DFT results

orthorhombic AgAuPb8 (C222, orthorhombic) was studied in DFT-PBEsol, where its mean density of states in a window of roughly ±0.4 eV centred on E_F equals 0.478 states/eV per atom.

The (110) surface plane of orthorhombic YAl2N3 (Cmc21, orthorhombic) (d_slab = 10.0 Å) was studied in DFT-PBEsol, where its surface formation energy equals 1.75 J/m2.

Neutral F in an interstitial position (F_i) in hexagonal WZrSb2Cl2 (P-6m2, hexagonal) (pure-element reservoirs, 24-atom supercell) was studied in rev-vdW-DF2, where its ΔE_f equals -2.63 eV.

The (100) surface of AgInSe2 (P4/nmm) (7.8 Å film) was studied in DFT-PBEsol, where its avg. NN distance r_NN equals 2.607 Å, its film thickness (nucleus to nucleus) equals 6.530 Å and its smallest interatomic separation equals 2.502 Å.

Within DFT-PBE, rhombohedral tungstia (WO3) (R-3c, rhombohedral) is found to have a length of lattice vector a of 5.413 Å, a c-axis lattice parameter of 13.29 Å, a density ρ of 6.853 g/cm3, an avg. NN distance r_NN of 1.917 Å and an average distance d_avg from W to the 6 nearest atoms of 1.917 Å. As measured, WO3 (P21/c) has a density of 7.16 g/cm³.

rhombohedral B2CSe (R3m, rhombohedral) was studied in rev-vdW-DF2 (remark: doubtful), where its conduction-band effective mass equals 0.50 mₑ.

trigonal Cd2SSe (P3m1, trigonal) was studied in revPBE, where its theoretical max. energy gap near E_F equals 0.992 eV and its theoretical energy gap between occupied and unoccupied states equals 0.992 eV.

Cl substituting for Se (3-fold site) in Cu3Co3S4Se2 (P3m1) (16.7% Cl) was studied in hybrid DFT (HSE06) (remark: doubtful), where its total magnetic moment per cell equals 14.65 μB.

The (001) surface of wolframite-type ScTaO4 (P2/c) (10.3 Å film) was studied in DFT-PBE, where its electron affinity (EA) equals 3.38 eV.

Within DFT (LDA), neutral Li in an interstitial position (Li_i) in orthorhombic SnSiO4 (Cmmm, orthorhombic) (pure-element reservoirs, 24-atom supercell) (remark: doubtful: it includes the strain energy of another functional's geometry) is found to have a ΔE_f of 0.20 eV.

Within DFT-PBEsol, the (11-20) surface of Si3CGe2 (P3m1) (7.3 Å film) is found to have an avg. NN distance r_NN of 2.142 Å, a film thickness (nucleus to nucleus) of 6.842 Å and a smallest interatomic separation of 1.822 Å.

A neutral W-on-Si antisite (site 3 of 4) in W3MoSi8 (P2/m) (24-atom cell, from the pure elements) was studied in rev-vdW-DF2 (remark: doubtful: it includes the strain energy of another functional's geometry), where its ΔE_f equals 3.71 eV.

A (001)-cut slab of zirconium(IV) silicate (ZrSiO4) (roughly 8 Å in thickness, outermost O sites occupied by Se) was studied in HSE06@PBE, where its ionisation energy equals 5.02 eV.

monoclinic Zn2CdHg3Te6 (Cm, monoclinic) was studied in DFT (r2SCAN), where its average volume per atom equals 33.0 Å³ per atom.

Within DFT-PBEsol, a neutral Si-on-C antisite (SiC) in trigonal GeSi4C (P3m1, trigonal) (24-atom simulation cell) is found to have an average outward relaxation of the first-neighbor shell around the defect of 0.276 Å and a maximum displacement of a host atom from its unrelaxed position of 0.323 Å.

Within DFT-PBEsol, a (11-20) film of AlB2 (about 8 Å thick, with W for the outermost Al) is found to have a work function Φ of 5.32 eV.

The (010) surface plane of orthorhombic TiNbO4 (Pnc2, orthorhombic) (d_slab = 9.3 Å) was studied in DFT-PBEsol, where its highest spin moment of any atom equals 0.001 μB.

orthorhombic SiGeC14 (Imm2, orthorhombic) was studied in GLLB-SC, where its hole eff. mass (directional harmonic avg.) equals 0.478 mₑ.

Au on the Os site (AuOs) in Cr3Si-type Mo3Os (1 in every 8 substituted) was studied in SevenNet-l3i5 (machine-learned potential), where its substitution energy E_sub equals 0.88 eV.

A neutral Cu vacancy in Cu2GaAlO4 (C2/m) (under +2.4% of biaxial strain in the (10-10) plane, 32-atom cell) was studied in DFT (r2SCAN), where its theoretical max. energy gap near E_F equals 1.518 eV and its theoretical energy gap between occupied and unoccupied states equals 0.000 eV. Measurements on undoped CuAl0.5Ga0.5O2 (alloy, R-3m) find a band gap of 2.84 eV (optical absorption).

The (010) surface plane of FeB-type titanium monosilicide (Pnma, orthorhombic) (d_slab = 7.2 Å) was studied in DFT-PBE (remark: doubtful: it includes the strain energy of another functional's geometry), where its surface formation energy equals 1.94 J/m2.

HfTiO4 (C2) was studied in DFT-PBEsol, where its length of lattice vector a equals 5.499 Å, its lattice parameter b equals 5.506 Å, its c-axis lattice parameter equals 5.679 Å, its density ρ equals 6.376 g/cm3, its avg. NN distance r_NN equals 1.938 Å and its conventional unit cell angle β equals 118.4 degrees. In the lab, HfTiO4 (Pbcn) shows a density of 7.21 g/cm³.

The (010) surface of Ge2STe (Cm) (4.0 Å film) was studied in HSE03, where its theoretical band-gap energy equals 1.48 eV.

Te on the Br site (TeBr) in orthorhombic titanium(III) oxybromide (TiOBr) (Pmmn, orthorhombic) (doped with 25% tellurium) was studied in WC, where its mean density of states in a window of roughly ±0.4 eV centred on E_F equals 0.635 states/eV per atom.